Computed values

KIn2ClBr2 in I4/mmm, neutral K vacancy, periodic cell with 30 atoms | PBEsol | calculated largest eigenvalue gap in the neighborhood of the Fermi level: 1.333 eV | calculated energy gap between occupied and unoccupied states: 0.000 eV
ordered Cd0.5Zn0.5O in Cmmm | r2SCAN+SOC | calculated largest eigenvalue gap in the neighborhood of the Fermi level: 0.445 eV | calculated energy gap between occupied and unoccupied states: 0.445 eV
cubic RbNiF3, neutral native Rb interstitial, periodic cell with 30 atoms | HSE06 (remark: doubtful: the run may have ended in a false, metastable or unconverged electronic or spin state) | calculated largest eigenvalue gap in the neighborhood of the Fermi level: 4.816 eV | calculated energy gap between occupied and unoccupied states: 0.000 eV | total spin magnetic moment of the cell: 0.000 μB | highest spin magnetic moment among all atomic sites: 1.766 μB
Na2TiTeO6 in R-3, neutral Te-on-Ti antisite, 40-atom cell | DD-RSH-CAM | calculated largest eigenvalue gap in the neighborhood of the Fermi level: 2.838 eV | calculated energy gap between occupied and unoccupied states: 2.838 eV
CdGa5Al5O16 in Cm, Sn substituting for Ga (site 3 of 4), 1 in 5 | PBEsol+D3(BJ) | calculated largest eigenvalue gap in the neighborhood of the Fermi level: 1.876 eV | calculated energy gap between occupied and unoccupied states: 0.000 eV
Cs2PtCl4 in P4/mmm, Cu substituting for Pt, 1 in 4 | HSE06 | calculated largest eigenvalue gap in the neighborhood of the Fermi level: 2.535 eV | calculated energy gap between occupied and unoccupied states: 2.535 eV | total spin magnetic moment of the cell: 1 μB | highest spin magnetic moment among all atomic sites: 0.625 μB
Sr3NBi in Pm-3m, As substituting for N, 1 in 7 | DD-r2SCANH | calculated largest eigenvalue gap in the neighborhood of the Fermi level: 1.099 eV | calculated energy gap between occupied and unoccupied states: 1.099 eV [lab value: undoped Sr3NBi (Pm-3m): band gap = 0.89 eV (powder, diffuse reflectance)]
SnBi4S7 in P-3m1 | HSE06 | calculated largest eigenvalue gap in the neighborhood of the Fermi level: 1.079 eV | calculated energy gap between occupied and unoccupied states: 1.079 eV
GaAl3PAs3 in Amm2 | HISS | calculated largest eigenvalue gap in the neighborhood of the Fermi level: 2.309 eV | calculated energy gap between occupied and unoccupied states: 2.309 eV
LaZnF5 in C2/c, neutral F vacancy (site 1 of 3), 28-atom cell | r²SCAN | calculated largest eigenvalue gap in the neighborhood of the Fermi level: 3.551 eV | calculated energy gap between occupied and unoccupied states: 0.986 eV
GaAl6P6As in R3m, neutral Ga antisite on the Al site (site 5 of 6), periodic cell with 42 atoms | r2SCAN+D3(BJ) | calculated largest eigenvalue gap in the neighborhood of the Fermi level: 1.673 eV | calculated energy gap between occupied and unoccupied states: 1.673 eV
Ga5AlAs4Sb2 in Pmm2, neutral As vacancy (site 2 of 4), 24-atom cell | DD-r2SCANH | calculated largest eigenvalue gap in the neighborhood of the Fermi level: 0.216 eV | calculated energy gap between occupied and unoccupied states: 0.000 eV